Calculated properties

At the MACE-MPA-0 (machine-learned potential) level, Y<sub>3</sub>Ni<sub>2</sub>CuAl<sub>3</sub> (space group P-62m) (remark: without LO-TO splitting) shows a highest optical phonon frequency at Γ of 260 cm-1.
According to PET-OMat-S (machine-learned potential), Mg<sub>2</sub>CdN<sub>2</sub> (space group I4/mmm) (remark: without LO-TO splitting) has a highest optical phonon frequency at Γ of 610 cm-1.
According to DFT-HSE06, Ba<sub>2</sub>CaSe<sub>3</sub> (space group P-3m1) has a calculated smallest direct gap of 3.244 eV.
At the DFT-r2SCAN level, AlB<sub>3</sub>N<sub>4</sub> (space group P-4m2) (ε<sub>biax</sub> = +1.2% in the (001) plane) shows a strain perpendicular to the (001) plane of -0.620 %.
At the DFT-PBEsol level, SrMgAg<sub>2</sub>Ga<sub>2</sub> (space group P-3m1) shows a ΔH<sub>f</sub> of -0.3 eV/atom.
According to DFT-PBEsol, rock-salt zirconium nitride (+1.5% [111] uniaxial strain) has a basal-plane resistivity due to electron-phonon scattering at 300 K of 11.68 μΩ cm, a ρ<sub>ph</sub>(300 K) along c of 11.83 μΩ cm, a λ<sub>e</sub>-ph of 0.697 and a conduction-electron mean free path at 300 K of 5.934 nm. As measured, unstrained ZrN (Fm-3m) has an electron–phonon coupling constant of 0.6266 (by McMillan's formula). As measured, unstrained ZrN (cubic (A1), Fm-3m) has a resistivity of 13.6 μΩ cm. As measured, unstrained ZrN (cubic, Fm-3m) has a resistivity of 20 μΩ cm (293 K).
At the HISS level, ordered Hf<sub>0.5</sub>Ti<sub>0.5</sub>Se<sub>1.5</sub>S<sub>0.5</sub> (space group C2) (remark: doubtful) shows a m<sub>e</sub>* of 0.54 mₑ.
At the DFT-PBEsol level, ordered CdS<sub>0.4</sub>Se<sub>0.4</sub>Te<sub>0.2</sub> (space group I-4m2) shows a m<sub>e</sub>* of 0.06 mₑ.